DFT results

gamma-GaSe (R3m) (+3% shear strain between [11-20] and [1-100]) was studied in SCAN+rVV10, where its ΔE vs. the undeformed cell equals 2.812 meV per atom and its σ_shear equals 1.188 GPa.
Within PBEsol+SOC, Mn2Ga2Ge (P-3m1) is found to have a net magnetic moment μ of 0.84 μ_B/atom.
half-Heusler VFeSb (under uniaxial strain of +0.5% in the [001] direction) was studied in PBEsol0, where its calculated lowest direct bandgap equals 2.777 eV.
ScCoC2 (Amm2, no. 38) was studied in r2SCAN, where its theoretical density equals 5.096 g/cm^3, its nearest-neighbor distance averaged over all atoms equals 1.776 Å, its cell parameter a equals 3.249 Å, its b-axis length equals 4.423 Å, its cell length c equals 5.801 Å and its average distance from the Co site to its 4 nearest neighbors equals 1.908 Å.
Within r2SCAN, CdZnSnSe4 (I-4, no. 82) ((001) in-plane biaxial strain of +2%, no out-of-plane cell relaxation) is found to have a nearest-neighbor distance averaged over all atoms of 2.523 Å, a shortest Zn–X distance (X in the first shell) of 2.480 Å and a maximum first-shell bond length around zinc of 2.480 Å.
Within PBEsol, MgZnSi (F-43m, no. 216) is found to have a frequency of the lowest Γ-point optical mode (negative values denote imaginary frequencies) of 244.7 cm⁻¹, an electron-phonon interaction constant lambda of 0.241 and an electron mean free path at 300 K of 15.92 nm.
Co2N (Pnnm) (+2.4% biaxial strain in the (001) plane) was studied in LDA (VWN), where its density of states within about 0.2 eV of the Fermi energy equals 0.898 states/eV per atom.
KBiO2 (C2/c, no. 15) was studied in r2SCAN, where its frequency of the lowest Γ-point optical mode (negative values denote imaginary frequencies) equals 65.76 cm⁻¹, its orientationally averaged electronic relative permittivity εr,∞ equals 3.944 and its polarization-averaged long-wavelength refractive index equals 1.986.
Within r2SCAN, zinc blende BeS (F-43m, no. 216) (under uniaxial strain of -2% in the [110] direction) is found to have a ΔE vs. the undeformed cell of 3.365 meV per atom and an applied uniaxial stress (σ > 0 for tension) of -3.701 GPa.
Within PBEsol, Ag2GaBSSe3 (P1, no. 1) (+2% equibiaxial strain in (001)) (remark: without LO-TO splitting) is found to have a highest phonon wavenumber at q = 0 (without LO–TO splitting) of 599 cm⁻¹.
TiPd7 (I4/mmm) (-1.2% biaxial strain in the (100) plane) was studied in PBEsol, where its V/N equals 14.4 A^3/atom.
Within MACE-MPA-0 (machine-learned potential), Y4AgIn (P4/mmm, no. 123) is found to have a Voigt–Reuss–Hill shear modulus of 24.36 GPa, a Hill-averaged Young's modulus of 62.87 GPa, an elastic constant C11 of 76.85 GPa, an elastic constant C12 of 24.78 GPa, an elastic constant C13 of 44.13 GPa and an elastic constant C33 of 73.29 GPa.
Within PBEsol, W2Rh3Zn (P4/mmm, no. 123) is found to have a V/N of 14.0 A^3/atom.
Within HSE06, PbZnS2 (Pmn21) is found to have a calculated energy gap of 2.29 eV.
cubic BaZrO3 (Pm-3m) (-2% uniaxial strain along [001]) was studied in r2SCAN, where its calculated energy gap equals 3.67 eV. In experiments on unstrained BaZrO3 (Pm-3m), the band gap is 4.97 eV (powder, 295 K, diffuse reflectance).
Within PBEsol, SrAu5Zn (I-4m2, no. 119) (remark: without LO-TO splitting) is found to have a highest phonon wavenumber at q = 0 (without LO–TO splitting) of 181 cm⁻¹.